{"formula": "La2MgTiO6", "sg": "P21/c, monoclinic", "case": "at the r2SCAN geometry", "xc": "PBEsol with its own U and V", "calculated VBM–CBM gap [eV]": 4.08}
{"formula": "CuB2O4", "sg": "I-42d, tetragonal", "case": "r2SCAN-D4 optimized structure", "xc": "HSE06", "remark": "on the structure from r²SCAN+D4", "high-frequency relative permittivity": 3.15}
{"formula": "Sc5Ga3", "sg": "P63/mcm, hexagonal", "xc": "PBE", "unit-cell parameter a [Å]": 8.109, "unit-cell parameter c [Å]": 5.948, "experiment": "a = 8.067, c = 6.036 Å (Si3Mn5 type)"}
{"formula": "AlB2-type ScB2", "xc": "LAK", "G (polycrystalline average) [GPa]": 210, "isotropic modulus of elasticity E [GPa]": 467, "ν (polycrystalline)": 0.110, "elastic modulus C11 [GPa]": 526, "elastic modulus C12 [GPa]": 46.3, "elastic modulus C13 [GPa]": 64.4, "experiment": "Young's modulus = 480 GPa (experiment quoted from Levchenko et al.)"}
{"formula": "LiMnPO4", "sg": "Pnma, orthorhombic", "xc": "HSE06+D3", "remark": "D3 may have made this false; in its own antiferromagnetic order", "net magnetization [Bohr magnetons per atom]": 0.00}
{"formula": "alpha-Ca", "xc": "vdW-DF2", "bulk modulus B [GPa]": 17, "experiment": "bulk modulus = 17 GPa (fcc)"}
{"formula": "Mg7Si4O14(OH)2", "sg": "C2, monoclinic", "xc": "MS2", "unit-cell parameter a [Å]": 10.187, "unit cell dimension b [Å]": 11.579, "unit-cell parameter c [Å]": 5.657, "β [°]": 126.41}
{"formula": "gamma-AgI", "xc": "PBEsol", "formation enthalpy [eV per atom]": -0.19, "experiment": "formation enthalpy = -14.91 kcal/mol (zinc blende (γ))"}
{"formula": "face-centered cubic Al", "xc": "vdW-DF2", "atomic volume [Å³ per atom]": 17.1, "experiment": "volume = 16.60 Å³/atom (diffraction)"}
{"formula": "Li2SiO3", "sg": "Cmc21", "xc": "r2SCAN0", "calculated VBM–CBM gap [eV]": 8.48}
{"formula": "B1 SrSe", "xc": "r2SCAN0", "formation enthalpy [eV per atom]": -2.47, "experiment": "formation enthalpy = -95 kcal/mol"}
{"formula": "CeSi", "sg": "Pnma, orthorhombic", "xc": "BEEF-vdW", "formation enthalpy [eV per atom]": -0.67}
{"formula": "alpha-BiB3O6", "sg": "C2", "xc": "PBE", "remark": "it relaxed far from the starting structure", "static relative permittivity": 8.3, "experiment": "static permittivity = 13.8 (α, single crystal, 298 K, eps33 component, constant stress, impedance method)"}
{"formula": "BaEu2ZnO5", "sg": "Pnma, orthorhombic", "xc": "PBE+D3", "net magnetization [Bohr magnetons per atom]": 1.33}
{"formula": "rhombohedral S", "sg": "R-3, rhombohedral", "xc": "RPBE", "remark": "it relaxed far from the starting structure", "calculated VBM–CBM gap [eV]": 2.60, "experiment": "S (orthorhombic, Fddd): band gap = 2.6 eV"}
{"formula": "beta-Ag2Te", "sg": "P21/c", "xc": "r2SCAN", "binding energy per atom relative to free atoms [eV per atom]": 2.76, "experiment": "cohesive energy = 2.82 eV per atom (heats of formation)"}
{"formula": "CeTe3", "sg": "Cmcm", "xc": "MS2", "atomic volume [Å³ per atom]": 31.2, "experiment": "CeTe3 (Ama2): volume = 31.13 Å³/atom (diffraction)"}
{"formula": "BiCdO2Cl", "sg": "P21/m", "case": "on the r2SCAN+rVV10 structure", "xc": "r2SCAN0", "calculated direct band gap [eV]": 5.31}
{"formula": "chloropyromorphite (Pb5(PO4)3Cl)", "xc": "HSE06+D3", "calculated VBM–CBM gap [eV]": 4.56}
{"formula": "Co2B", "sg": "I4/mcm, tetragonal", "xc": "revPBE", "atomic volume [Å³ per atom]": 8.9, "experiment": "volume = 8.85 Å³/atom (diffraction)"}
{"formula": "CoCO3", "sg": "R-3c", "xc": "r2SCAN0", "unit-cell parameter a [Å]": 4.637, "unit-cell parameter c [Å]": 14.842, "experiment": "a = 4.658, c = 14.958 Å (calcite type (cobalticalcite), 299 K, X-ray diffraction)"}
{"formula": "La3Ni", "sg": "Pnma, orthorhombic", "xc": "PBE+D3", "net magnetization [Bohr magnetons per atom]": 0.00}
{"formula": "Li", "sg": "Im-3m", "xc": "MS2", "atomic volume [Å³ per atom]": 20.2, "experiment": "volume = 21.61 Å³/atom (293 K, diffraction)"}
{"formula": "A15 V3Si", "sg": "Pm-3n, cubic", "xc": "MACE-MPA-0 (a learned potential that was trained on PBE), at its own relaxed structure and not DFT's", "formation enthalpy [eV per atom]": -0.46, "experiment": "formation enthalpy = -150.7 kJ/mol (cubic)"}